Simulation summary

rock-salt YS [Fm-3m], at 1.5 GPa by PET-OMAD-S (machine-learned potential) → incompressibility 104 GPa; vs experimental value: YS (Fm-3m) at ambient pressure: bulk modulus = 96.9 GPa (single crystal, sound velocity at 30 MHz)
ZnAl2O4 spinel, +2.4% [001] uniaxial strain by LDA → atomic volume 9.3 Å³ per atom; vs experimental value: unstrained ZnAl2O4 (Fd-3m): volume = 9.44 Å³/atom (diffraction)
3C-SiC [F-43m, no. 216], biaxial ε_∥ = -2.4%, (001) plane by LDA → electron effective mass 0.29 mₑ; vs experimental value: unstrained SiC (zincblende, F-43m): electron mass = 0.31 m_e
LiPN2 [I-42d, no. 122] by GGA-PBEsol → hole effective mass (harmonic mean over directions) 1.208 mₑ